| compound | symmetry | system | functional | remark | result | experiment |
|---|---|---|---|---|---|---|
| MgSiO3 | - | (100) slab, about 12 Å thick, orientation given in the ordered crystal's axes, with sulfur in place of the outermost oxygen | PBEsol | - | calculated band-gap energy 2.45 eV | - |
| Ni3In2Bi2 | C2/m | - | PBEsol | - | minimum interatomic distance 2.586 Å | - |
| rutile GeO2 | P42/mnm | neutral Ge monovacancy (V_{Ge}), calculated in a cell of 24 atoms | PBEsol | doubtful: the moment doesn't fit the electron count, so bands are partly filled on this k-mesh | total spin moment ms of the cell 3.796 Bohr magnetons; largest local spin magnetic moment μ_spin 0.573 Bohr magnetons | - |
| BaCoNiAs2 | I-4m2 | (100) face, d_slab = 6.1 Å | PBE | - | mean nearest-neighbor separation 2.493 Å; film thickness (nucleus to nucleus) 4.541 Å; minimum interatomic distance 2.230 Å | - |
| SiC | C2/m | neutral Si vacancy (3-fold site), 48-atom cell, Si-rich | MACE-MPA-0 (machine-learned potential) | - | E_form 1.46 eV | - |
| Mo | Im-3m | (110) face, d_slab = 6.6 Å | PBE | - | γ_surf 2.93 J/m2 | Mo (Im-3m): mean surface energy = 2.6 J/m² |
| ThAl2 | Fd-3m | - | LDA | - | density of states within about 0.4 eV of the Fermi energy 0.841 states/eV per atom | - |
| monoclinic AlNbO4 | - | (100) face, d_slab = 17.4 Å | HSE06@PBE | - | CBM depth below vacuum 3.72 eV | - |
| GaS | - | Se substitutional on S (Se_{S}) in a sheet, 1 of 18 replaced | PBE | - | CBM depth below vacuum 3.38 eV | - |
| MoSeTe | P3m1 | two-dimensional crystal, layer count 2 | GLLB-SC | - | calculated band-gap energy 1.10 eV | - |
| Sb2SSeI2 | Pmc21 | - | PBE+D3(BJ) | - | average volume per atom 29.8 Å³ per atom | - |
| Ge3C | P3m1 | - | PBE | - | density of states within about 0.4 eV of the Fermi energy 0.141 states/eV per atom | - |
| Ga5As4Sb | Cm | (010) face, d_slab = 6.1 Å | PBEsol | - | γ_surf 0.67 J/m2 | - |
| Cd3SeTe2 | P31m | - | BLYP | - | formation energy per atom -0.58 eV atom⁻¹ | - |
| wurtzite InP | P63mc | (10-10) face, d_slab = 7.2 Å | PBE+D3 | - | γ_surf 0.65 J/m2 | InP (F-43m): surface energy = 0.86 J/m² (single crystal, (110) face, indentation bend fracture) |
| InGaPAs | P-4m2 | Pb substitutional on Ga (Pb_{Ga}), (001) biaxial strain ε∥ = +1.5% (ordered-cell indexing), 1 of 8 sublattice sites | PBEsol | - | lattice constant a 4.130 Å; c lattice constant 11.60 Å; ⟨d⟩ from the doped site to its 4 NNs 2.711 Å; volume change per atom 1.745 % | - |
| HfZrO4 | P-4m2 | neutral native Zr interstitial (Zr_{i}), -0.75% biaxial (001) strain, 24-atom supercell, elemental reference states | SevenNet-0 (machine-learned potential) | - | E_form 5.71 eV | - |
| ScAlO3 | R3c | - | LDA | - | calculated minimum direct band gap 4.682 eV | - |
| TaRhTe4 | - | two-dimensional crystal | r2SCAN+rVV10 | doubtful: it includes the strain energy of another functional's geometry | formation energy per atom -0.38 eV atom⁻¹ | - |
| Sn4S3Se5 | Pm | P substitutional on S (P_{S}) (site 1 of 3), 1 of 6 replaced | LDA | doubtful: it includes the strain energy of another functional's geometry | energy of substitution 1.73 eV | - |
| GeBi2Te4 | R3m | - | LDA | doubtful | electron effective mass 0.12 m_0 | - |
| HfSnGeSiO8 | P-1 | - | RPBE | - | average volume per atom 11.0 Å³ per atom | - |
| RbAsO3 | Pm-3m | - | MACE-MPA-0 (machine-learned potential) | - | arithmetic mean of the Voigt and Reuss shear moduli 87.52 GPa; isotropic Young's modulus in the Voigt–Reuss–Hill (VRH) scheme 203.6 GPa; elastic constant C11 189.0 GPa; elastic constant C12 56.53 GPa; elastic constant C44 105.4 GPa; isotropic Poisson ratio (VRH) 0.163 | - |
| Ga6P5As | P3m1 | neutral P monovacancy (V_{P}) (site 2 of 5), calculated in a cell of 36 atoms | HSE06 | doubtful | calculated largest spacing between adjacent energy levels near the Fermi level 0.479 eV; total spin moment ms of the cell 1 Bohr magnetons | - |
| CsI3 | Pnma | - | LDA | doubtful: it includes the strain energy of another functional's geometry | formation energy per atom -1.20 eV atom⁻¹ | formation enthalpy = -361.9 kJ/mol (298.15 K, National Bureau of Standards evaluation of measurements) |
| ilmenite-type MgGeO3 | R-3 | (0001) surface, 13.9 Å film | PBE | - | mean nearest-neighbor separation 1.917 Å; film thickness (nucleus to nucleus) 12.10 Å; minimum interatomic distance 1.866 Å | - |
| Nb | Im-3m | Sc substituting for Nb, 1 in 32 | PBE | - | density of states within about 0.4 eV of the Fermi energy 1.414 states/eV per atom | - |
| BaSnS2 | P21/c | - | PET-OMat-S (machine-learned potential) | - | average volume per atom 31.0 Å³ per atom | volume = 28.57 Å³/atom (diffraction) |
| Ta | Im-3m | neutral O interstitial (O_{i}), calculated in a cell of 32 atoms | PBE | - | maximum host-atom displacement Δr_max 0.366 Å | - |
| Ta2NbWO8 | P-1 | - | PBEsol | - | ρ 9.215 g/cm³; mean nearest-neighbor separation 2.000 Å; lattice constant a 4.948 Å; unit-cell edge length b 5.633 Å; c lattice constant 5.698 Å; average nearest-neighbor distance around Nb (CN = 6) 2.059 Å | - |
| rutile VO2 | - | Ru substitutional on vanadium (Ru_{V}), 1 of 8 replaced | PBEsol | - | energy of substitution 3.74 eV | - |
| Ga4Te2SeS | Cm | - | r2SCAN+D3(BJ) | doubtful | electron effective mass 0.32 m_0 | - |